First-principles data

Calculations on Ga5AlN2P4 (Cm) (-3% uniaxial strain along [010]) with HSE06@PBE yield a calculated energy gap of 0.9 eV.
With HSE06@PBE, we obtain for Ge3Si3N8 (Cc, #9) a calculated energy gap of 4.8 eV.
Calculations on SiSn (I-4m2) (at 2 GPa) with GGA-PBEsol yield a calculated energy gap of 0.0 eV.
With GW (G0W0 from PBE), we obtain for SnSiC2 (P63mc) a calculated energy gap of 2.2 eV.
Calculations on CuAu-I GaAlAs2 (-1% biaxial strain in the (001) plane) with GW (G0W0 from LDA) yield a calculated energy gap of 1.4 eV.
Calculations on thortveitite-type Sc2Si2O7 with GLLB-SC yield a calculated energy gap of 8.0 eV.
With GGA-PBE, we obtain for Hf2ZrNbO8 (P-4m2, #115) (at 1.5 GPa) a calculated energy gap of 0.0 eV.
Calculations on an ultrathin sheet of VWS2Se2 (+4% uniaxial strain in its plane, at right angles to a shortest lattice vector, other dimensions held) with GGA-PBEsol yield a calculated energy gap of 0.0 eV.
Calculations on PbVGe2 (P3m1, #156) with r²SCAN yield a calculated energy gap of 0.0 eV.
With r²SCAN, we obtain for cubic Li3Bi (-2.25% uniaxial strain along [111]) a calculated energy gap of 0.7 eV. As measured, unstrained Li3Bi (Fm-3m) has a band gap of 0.7 eV (thermal gap).
Calculations on CaTiFe4 (F-43m, #216) with rev-vdW-DF2 (remark: doubtful) yield a calculated energy gap of 0.0 eV.
Calculations on Al2PSb (R3m, #160) with r²SCAN+SOC yield a calculated energy gap of 0.6 eV.
Calculations on KLaHfTiO6 (F-43m) with GGA-PBE yield a calculated energy gap of 2.5 eV.
Calculations on β-NaFeO2-type MgSiN2 (-2% uniaxial strain along [100]) with HSE06@PBE yield a calculated energy gap of 5.5 eV. Experiment gives unstrained MgSiN2 (Pna21) a band gap of 5.6 eV (X-ray emission and absorption).
Calculations on Sn4S2TeSe (Pm) (on the lattice of Ge4S2TeSe) with optB88-vdW yield a calculated energy gap of 0.0 eV.
With r²SCAN, we obtain for ReO3-type WO3 (-1% uniaxial strain along [110]) a calculated energy gap of 0.6 eV. Measurements on unstrained WO3 (phase not stated) find a band gap of 2.7 eV (indirect, approximate).
With HSE06@PBE, we obtain for GaAlSb2 (F-43m, #216) a calculated energy gap of 1.0 eV.
Calculations on Ru4Ge3Pb (R3, #146) with HSE (remark: doubtful: the step to a band edge, which was taken from another method's bands, may not hold here) yield a calculated energy gap of 0.5 eV.
With HSE, we obtain for NiAs-type NiS a calculated energy gap of 0.0 eV. In the lab, it shows a band gap of 0.15 eV (hexagonal NiAs-type, low-temperature phase, single crystal, optical reflectivity).
With r²SCAN, we obtain for In4GaSb5 (Imm2, #44) (+2.4% uniaxial strain along [001]) (remark: doubtful) a calculated energy gap of 0.0 eV. In the lab, unstrained Ga0.2In0.8Sb (alloy, F-43m) shows a band gap of 0.23 eV (polycrystal, 300 K, electrical and optical).
With GGA-PBE, we obtain for Ba2ZrNbO6 (P4/mmm) (-1% uniaxial strain along [100]) a calculated energy gap of 0.0 eV.
Calculations on A15 Mo3Pt (Pm-3n, #223) (+2% biaxial strain in the (111) plane) with WC yield a calculated energy gap of 0.0 eV. In experiments on unstrained Mo3Pt (A15, Pm-3n), the band gap is 0 eV (a metal, no gap).
With r²SCAN, we obtain for BaPbPBr (Pmm2) a calculated energy gap of 0.4 eV.
With GGA-PBEsol, we obtain for MoW2O9 (Cmmm, #65) (-1.5% uniaxial strain along [001]) a calculated energy gap of 0.3 eV.